Volume, by material and method

BaNbO(IO3)5 (Cc)
- measured: 15.60 Å³/atom (293 K, diffraction)
- calculated, DFT-r2SCAN: 15.81 Å³/atom
- calculated, r²SCAN+rVV10: 15.22 Å³/atom

LiLaGe2 (Pnma)
- measured: 21.35 Å³/atom (200 K, diffraction)
- calculated, DFT-PBE: 21.78 Å³/atom
- calculated, DFT-r2SCAN: 21.64 Å³/atom
- calculated, MACE-MPA-0 (machine-learned potential): 21.83 Å³/atom
- calculated, r²SCAN+rVV10: 21.36 Å³/atom
- calculated, DFT-PBEsol: 20.87 Å³/atom

HfTe5 (Cmcm)
- measured: 32.95 Å³/atom (diffraction)
- calculated, r²SCAN+D4: 34.13 Å³/atom
- calculated, DFT-r2SCAN: 35.35 Å³/atom
- calculated, DFT (LDA): 31.69 Å³/atom
- calculated, PBE+D3(BJ): 31.71 Å³/atom
- calculated, SevenNet-0+D3(BJ) (machine-learned potential): 31.47 Å³/atom

KSn (I41/acd)
- measured: 37.93 Å³/atom (295 K, diffraction)
- measured: 37.84 Å³/atom (diffraction)
- calculated, DFT-r2SCAN: 38.34 Å³/atom

monoclinic MoO2 (P21/c)
- measured: 10.96 Å³/atom (diffraction)
- calculated, vdW-DF2: 11.77 Å³/atom
- calculated, PBE0: 10.92 Å³/atom
- calculated, DFT-PBEsol: 10.84 Å³/atom
- calculated, DFT-HSE06: 10.91 Å³/atom
- calculated, DFT-r2SCAN: 10.95 Å³/atom

Y4FeGa12 (Im-3m)
- measured: 18.48 Å³/atom (298 K, diffraction)
- calculated, DFT-PBE: 18.75 Å³/atom
- calculated, DFT-r2SCAN: 18.4 Å³/atom

C2S7Cl6 (P-1)
- measured: 25.15 Å³/atom (diffraction)
- calculated, r²SCAN+D4: 25.35 Å³/atom
- calculated, r²SCAN+rVV10: 24.63 Å³/atom

Na6Ge2Se7 (C2/c)
- measured: 26.40 Å³/atom (293 K, diffraction)
- calculated, r²SCAN+rVV10: 25.81 Å³/atom

C14H14Cl2HgN2O (P-1)
- measured: 11.55 Å³/atom (293 K, diffraction)
- calculated, r²SCAN+D3(BJ): 10.89 Å³/atom
- calculated, PET-MAD-S 1.6+D3(BJ) (machine-learned potential): 10.97 Å³/atom
- calculated, HSE06+D3: 11.2 Å³/atom
- calculated, r²SCAN+rVV10: 10.76 Å³/atom
- calculated, rVV10: 10.87 Å³/atom

millerite (NiS) (R3m)
- measured: 13.96 Å³/atom (diffraction)
- measured: 14.02 Å³/atom (diffraction)
- calculated, DFT (LDA): 12.77 Å³/atom
- calculated, DFT-r2SCAN: 13.87 Å³/atom
- calculated, PBE0: 14.81 Å³/atom
- calculated, DFT-PBEsol: 13.19 Å³/atom
- calculated, DFT-PBE: 13.86 Å³/atom

TlNb3VCl11 (Pnma)
- measured: 23.12 Å³/atom (293 K, diffraction)
- calculated, r²SCAN+U: 24.15 Å³/atom

BiCdVO5 (Pna21)
- measured: 14.37 Å³/atom (diffraction)
- calculated, DFT-r2SCAN: 14.36 Å³/atom